Computed values

Calculations on Zn5Ga16Si3As24 [P2] with DFT (r2SCAN) yield a modulus of rigidity of 40 GPa and an elastic modulus (E) of 100 GPa.

Calculations on KCo4Si8 [P-3m1] with DFT (r2SCAN) yield an enthalpy of formation of -0.30 eV atom⁻¹.

Calculations on ScRhO3 [R-3] with DFT (r2SCAN) yield an enthalpy of formation of -2.31 eV atom⁻¹.

With DFT (r2SCAN), we obtain for K4Sc14S21 [Cm] a B0 of 46 GPa.

Calculations on RbScTe2 [R-3m] with r2SCAN+rVV10 yield an enthalpy of formation of -1.47 eV atom⁻¹.

With DFT (r2SCAN), we obtain for MgCo3B2 [P6/mmm] a theoretical density of 6.22 g/cm^3, an E_hull (compound itself excluded from the hull) of 24 meV per atom, a cohesive energy Ec of 4.89 eV atom⁻¹ and a DOS at the Fermi level of 0.26 per eV per atom.

Calculations on the (100) surface of Ca5MgMn11BeP12 [P1] with DFT (r2SCAN) yield a surface energy per unit area of 1.02 J m-2.

With r2SCAN+rVV10, we obtain for PbZn5BeIn8Se20 [I-4] a theoretical density of 5.50 g/cm^3, an E_hull (compound itself excluded from the hull) of 44 meV per atom and a cohesive energy Ec of 3.27 eV atom⁻¹.

Calculations on LuMn26Co27 [Pm-3m] with DFT (r2SCAN) yield a theoretical density of 8.31 g/cm^3, an E_hull (compound itself excluded from the hull) of 103 meV per atom, a cohesive energy Ec of 4.09 eV atom⁻¹ and a DOS at the Fermi level of 0.77 per eV per atom.

Calculations on LuNi [Cmcm] with DFT (r2SCAN) yield a modulus of rigidity of 29 GPa and an elastic modulus (E) of 80 GPa.

Calculations on tetragonal strontium hafnium oxide(0 0 1) with DFT (r2SCAN) yield a surface energy per unit area of 1.34 J m-2.

With hybrid DFT (HSE06), we obtain for Y7H2O7F5 [P-1] a computed band-gap energy of 5.09 eV.

Calculations on GaAl3O6 [R-3] with DFT (r2SCAN) yield a V/N of 8.8 Å^3/atom.

Calculations on Ba2ZrNbO6 [R-3m] with DFT (r2SCAN) yield an enthalpy of formation of -3.23 eV atom⁻¹.

With r2SCAN+rVV10, we obtain for SnTe5 [P2/m] a total magnetic moment per atom of 0.00 μ_B/atom.

Calculations on NbSiSb [P4/nmm] with vdW-DF-cx yield a theoretical density of 7.44 g/cm^3, an E_hull (compound itself excluded from the hull) of -31 meV per atom and a DOS at the Fermi level of 0.18 per eV per atom.

With DFT (r2SCAN), we obtain for NaLi4Ti10B24 [P6/mmm] a mean surface energy of the equilibrium morphology of 0.50 J m-2, a Wulff area fraction of the main facet family of 89 %, a particle flatness (Wulff model) of 14.80 and an elongation of the Wulff shape of 1.

Calculations on TiW4 [I4/m] with DFT (r2SCAN) yield a theoretical density of 16.43 g/cm^3, an E_hull (compound itself excluded from the hull) of 21 meV per atom, a cohesive energy Ec of 7.38 eV atom⁻¹ and a DOS at the Fermi level of 0.55 per eV per atom.

With DD-r2SCANH with spin-orbit coupling, we obtain for CuInTe2 [I-42d] a computed band-gap energy of 0.72 eV. As measured, CuInTe2 (I-42d) has a band gap of 1.06 eV.

With DFT (r2SCAN), we obtain for GaAsO4 (gallium orthoarsenate) [Pna21] a B0 of 6 GPa.

Calculations on CaAu2F12 [P-4m2] with r2SCAN+rVV10 yield an enthalpy of formation of -1.66 eV atom⁻¹.

With r2SCAN+rVV10, we obtain for V_{Ag}× in K4Ag2Se [I-42d] a vacancy-induced change in total magnetic moment of 1 Bohr magnetons.

Calculations on Ca9Sb2Te6 [P-31m] with r2SCAN+rVV10 yield a computed band-gap energy of 0.89 eV.

With hybrid DFT (HSE06), we obtain for KAuIn2S4 [P-3m1] a computed band-gap energy of 2.43 eV.

Calculations on Cd4OTe3 [I-42m] with r2SCAN+rVV10 yield a total magnetic moment per atom of 0.00 μ_B/atom.

With DFT (r2SCAN), we obtain for the (103) surface of Cs2KYH6 [P4/mmm] an IP of 3.36 eV.

Calculations on HfTiWC3 [Imm2] with DFT (r2SCAN) yield an enthalpy of formation of -0.67 eV atom⁻¹.

With r2SCAN+U, scaled to measurement, we obtain for CaBe(PO4)(OH) [P21/c] a photoluminescence (PL) emission energy of divalent manganese from r2SCAN with a Hubbard U correction of 2.10 eV.

Calculations on NiCu2ZnSb2(0 1 2) [I212121] with RPBE (remark: on (012), next to Cu and Ni) yield an Ea(H2(g) dissociative adsorption, RPBE) of 0.43 eV and an ETS for H2 dissociation in RPBE of 0.43 eV.

With DFT (r2SCAN), we obtain for Tm3GaO6 [Cmc21] (remark: 4f levels left out) a computed band-gap energy of 4.26 eV.

Calculations on Cs7CaTe5F23 [P-1] with hybrid DFT (HSE06) yield a computed smallest direct band-gap energy Eg,dir of 2.84 eV.

Calculations on Ca7Cu8MgN8 [I-4m2] with the study of doping limits (r2SCAN, against HSE06's band edges) yield a p-type doping limit above the VBM of -0.39 eV and an upper limit of the Fermi level under n-type doping, measured down from the CBM of -0.31 eV.